{"formula": "ordered W0.5Mo0.5SSe", "sg": "P-6m2, hexagonal", "case": "biaxial ε_∥ = +1.2%, (0001) plane", "expt.": "W0.5Mo0.5SSe (alloy, P63/mmc): optical gap 1.74 eV (nanostructure, UV-Vis absorbance)", "xc": "PBE0", "theoretical band gap [eV]": 1.49}
{"formula": "rock salt LiCl", "case": "biaxial ε_∥ = -2%, (001) plane", "expt.": "unstrained LiCl (rock salt, Fm-3m): band gap 9.4 eV (mostly low-temperature values)", "xc": "HSE06", "theoretical band gap [eV]": 8.09}
{"formula": "ordered Mg0.375Zn0.625S", "sg": "Pm, monoclinic", "xc": "HSE06@PBE", "theoretical band gap [eV]": 3.50}
{"formula": "GaBNP", "sg": "P-6m2, hexagonal", "case": "under 1 GPa", "xc": "HSE06@PBE", "theoretical band gap [eV]": 1.44}
{"formula": "WZrLi2O6", "sg": "R3, rhombohedral", "xc": "PBE", "theoretical band gap [eV]": 3.33}
{"formula": "HfSiC2", "sg": "Cm", "xc": "PBEsol", "theoretical band gap [eV]": 0.25}
{"formula": "MoVN2", "sg": "P63/mmc, hexagonal", "case": "P-3m1 ordering, 25% unlike pairs", "xc": "PBE", "theoretical band gap [eV]": 0.00}
{"formula": "Ag2CaGeO4", "sg": "I-42m, tetragonal", "case": "+2.4% [100] uniaxial strain", "xc": "PBE0@PBE", "theoretical band gap [eV]": 2.64}
{"formula": "AlSiGeTaO8", "sg": "I-4m2, tetragonal", "xc": "HSE06", "theoretical band gap [eV]": 5.44}
{"formula": "HfSe2O6", "sg": "P21/c, monoclinic", "xc": "r2SCAN", "theoretical band gap [eV]": 4.68}
{"formula": "TlFe3Te3", "sg": "P63/m, hexagonal", "xc": "TPSS", "theoretical band gap [eV]": 0.00}
{"formula": "Ta2O5", "sg": "I4/mmm", "expt.": "Ta2O5 (phase not stated): band gap 3.9 eV", "xc": "PBEsol", "theoretical band gap [eV]": 1.64}